{"formula": "CuAgSn2N2O2", "sg": "Pm, No. 6", "case": "with the lattice vectors of CuAgGe2N2O2", "xc": "r²SCAN", "theoretical band gap [eV]": 0.0}
{"formula": "ZnSi3", "sg": "P-6m2", "xc": "HISS", "theoretical band gap [eV]": 0.0}
{"formula": "copper(II) sulfide (CuS)", "sg": "P63mc, No. 186", "case": "-1.2% biaxial strain parallel to (0001)", "xc": "OFR2", "theoretical band gap [eV]": 0.0}
{"formula": "NaH3N3C3O3Cl", "sg": "R3m, No. 160", "case": "-0.75% biaxial strain parallel to (0001)", "xc": "HSE06", "theoretical band gap [eV]": 6.5}
{"formula": "Ga3Al2PAs4", "sg": "R3m, No. 160", "case": "uniaxially strained by -2.4% along [11-20]", "xc": "PBEsol0", "theoretical band gap [eV]": 2.4}
{"formula": "MgCu2InGaS5", "sg": "Cm, No. 8", "xc": "r2SCAN+D3(BJ)", "theoretical band gap [eV]": 0.7}
{"formula": "zirconium titanate (ZrTiO4)", "sg": "C2, No. 5", "case": "biaxially strained by +3% in the (001) plane, cell otherwise fixed", "experiment": "unstrained ZrTiO4 (alloy, Pbcn): band gap = 3.65 eV (diffuse reflectance at room temperature)", "xc": "HSE06", "theoretical band gap [eV]": 4.5}
{"formula": "Au2InPdSb2", "sg": "R3m", "xc": "PBEsol", "theoretical band gap [eV]": 0.0}
{"formula": "ZrPtNi4", "sg": "F-43m, No. 216", "case": "at 7.5 GPa", "xc": "HSE03", "theoretical band gap [eV]": 0.0}
{"formula": "GaSb4As5", "sg": "Cm, No. 8", "xc": "HSE06", "theoretical band gap [eV]": 1.5}
{"formula": "CsScTe2", "sg": "C2/c, No. 15", "xc": "HSE06", "theoretical band gap [eV]": 2.3}
{"formula": "SrMoF6", "sg": "C2/m, No. 12", "case": "+0.75% biaxial strain parallel to (100)", "xc": "HSE06", "remark": "doubtful", "theoretical band gap [eV]": 2.2}
{"formula": "Rb2SeBr4", "sg": "I4/mmm, No. 139", "case": "+1% biaxial strain parallel to (110)", "xc": "rSCAN", "theoretical band gap [eV]": 2.1}
{"formula": "Hf3CN2", "sg": "P-3m1, No. 164", "xc": "r²SCAN", "theoretical band gap [eV]": 0.0}
{"formula": "α-GeSe", "sg": "Pnma", "experiment": "band gap = 1.08 eV (powder, optical reflectance)", "xc": "r2SCANh", "theoretical band gap [eV]": 1.5}
{"formula": "Sc2GaAlN4", "sg": "I-4", "case": "+2.4% biaxial strain in the (001) plane", "xc": "HSE06", "theoretical band gap [eV]": 4.0}
{"formula": "Rb2PI5", "sg": "I4mm", "xc": "HSE06", "theoretical band gap [eV]": 2.5}
{"formula": "ZrV4W", "sg": "F-43m, No. 216", "case": "at 3 GPa", "xc": "HSE06", "theoretical band gap [eV]": 0.0}
{"formula": "Sr2ZnPBi", "sg": "P21/m, No. 11", "xc": "M06-SX", "theoretical band gap [eV]": 0.8}
{"formula": "TaRu3Zn2", "sg": "P4/mmm, No. 123", "xc": "HSE06", "theoretical band gap [eV]": 0.0}
{"formula": "Li3Zn", "sg": "Fm-3m", "xc": "WC", "theoretical band gap [eV]": 0.0}
{"formula": "TiTaGaAl", "sg": "Pmmm", "xc": "HSE06", "theoretical band gap [eV]": 0.0}
{"formula": "Ag6Au2TeSe3", "sg": "R3, No. 146", "xc": "HSE06", "theoretical band gap [eV]": 0.8}
{"formula": "Al5P4As", "sg": "I-4m2, No. 119", "case": "uniaxially strained by -3.6% along [100], zero transverse strain", "xc": "ωB97X", "remark": "doubtful: the k-mesh, or the interpolation on it, may be too coarse", "theoretical band gap [eV]": 7.4}